Simulation summary

formula  symmetry  system  theory  result  experiment
CuPSe2  Pbcn  -  r2SCAN+rVV10  ρ_calc 4.88 g cm⁻³; decomposition energy (negative if stable) -40 meV/atom; cohesive energy per atom 3.46 eV per atom  -
PaAlCl8  I-4  S-on-Cl substitution  r2SCAN+rVV10, against HSE06's band edges  donor ionisation energy (EC − ED) 2.21 eV; acceptor CTL w.r.t. VBM 2.37 eV; energy separation between the deepest defect level and the nearest band edge 1.75 eV; classical carrier capture barrier ΔEb 0.70 eV  -
ZnO  P63  -  HSE06  atomic volume 12.4 Å3/atom  ZnO (P63mc): volume 11.90 Å³/atom (293 K, diffraction)
ZnInAlSnN4  Pc  (110) surface  r2SCAN  specific surface energy 1.62 J/m²  -
Ta8KC8  I4/mmm  He in an interstitial position  r2SCAN  binding energy of a single interstitial He atom -0.72 eV; relaxation volume of one He interstitial 1.0 Å³; M_tot(host cell + one He atom) − M_tot(host cell) 0.00 μB  -
ordered Mg0.75Zn0.25Te  P-43m  -  r2SCAN  ρ_calc 4.15 g cm⁻³; decomposition energy (negative if stable) 15 meV/atom; cohesive energy per atom 2.88 eV per atom  -
ZnSeCl  P-3m1  -  r2SCAN+rVV10  E_form -0.72 eV per atom  -
Si2O3Cl2  R-3  -  r2SCAN+rVV10  calculated Eg 6.27 eV  -
CaLi2O2  P-3m1  -  r2SCAN  ρ_calc 2.74 g cm⁻³; decomposition energy (negative if stable) 24 meV/atom; cohesive energy per atom 4.63 eV per atom  -
Ag5CuPt3  Cmcm  -  r2SCAN+rVV10  atomic volume 15.7 Å3/atom  -
Nb2Mo3O14  Cm  no spin  r2SCAN+rVV10  atomic volume 13.2 Å3/atom  -
AlBa3O4F  I4/mcm  -  r2SCAN+rVV10  ρ_calc 5.84 g cm⁻³; decomposition energy (negative if stable) 18 meV/atom; cohesive energy per atom 5.85 eV per atom  -